{"compound": "cadmium dibromide (CdBr2)", "space_group": "P63mc, No. 186", "method": "HSE12s", "theoretical direct gap E_g,dir [eV]": 4.234, "hole effective mass (harmonic mean over directions) [m_e]": 1.059, "experiment": "CdBr2 (R-3m): optical gap 4.96 eV (lowest exciton absorption band)"}
{"compound": "GaAlNP", "space_group": "P3m1, No. 156", "system": "(11-20) facet, t_film = 7.0 Å", "method": "PBEsol", "theoretical direct gap E_g,dir [eV]": 1.072}
{"compound": "PtPd2Te3Se3", "space_group": "R3, No. 146", "system": "two-dimensional crystal, 1-layer", "method": "HSE06+D3(BJ)", "theoretical direct gap E_g,dir [eV]": 0.955}
{"compound": "GaAlAsSb", "space_group": "Pmc21", "method": "HSE12s", "theoretical direct gap E_g,dir [eV]": 0.935}
{"compound": "K5HBr4", "space_group": "I4/mmm", "system": "(100) surface, 9.2 Å film", "method": "HSE06", "theoretical direct gap E_g,dir [eV]": 4.025}
{"compound": "Sr2Sc2O5", "space_group": "C2/m", "system": "(010) surface, 8.2 Å film", "method": "HSE06", "theoretical direct gap E_g,dir [eV]": 4.254}
{"compound": "ZrSSe", "space_group": "P2/m, No. 10", "system": "two-dimensional crystal, 1-layer", "method": "r2SCAN+D3(BJ)", "theoretical direct gap E_g,dir [eV]": 1.015}
{"compound": "Pb3Sn3S2Se4", "space_group": "P-3m1", "system": "(10-10) surface, 7.3 Å film", "method": "HISS", "theoretical direct gap E_g,dir [eV]": 1.353}
{"compound": "NH4At", "space_group": "P-43m", "system": "(110) surface, 12.3 Å film", "method": "HSE06", "theoretical direct gap E_g,dir [eV]": 3.183}
{"compound": "CaY2Se4", "space_group": "Imma, No. 74", "system": "(110) facet, t_film = 11.6 Å", "method": "HSE06", "theoretical direct gap E_g,dir [eV]": 2.488}
{"compound": "monoclinic lutetium(III) oxide", "space_group": "C2/m, No. 12", "system": "(100) facet, t_film = 17.9 Å", "method": "HISS", "theoretical direct gap E_g,dir [eV]": 5.462, "experiment": "bulk Lu2O3 (Ia-3): band gap 5.79 eV (optical spectra)"}
{"compound": "BeZn4S5", "space_group": "R3m, No. 160", "system": "(11-20) facet, t_film = 3.7 Å", "method": "HISS", "theoretical direct gap E_g,dir [eV]": 4.736}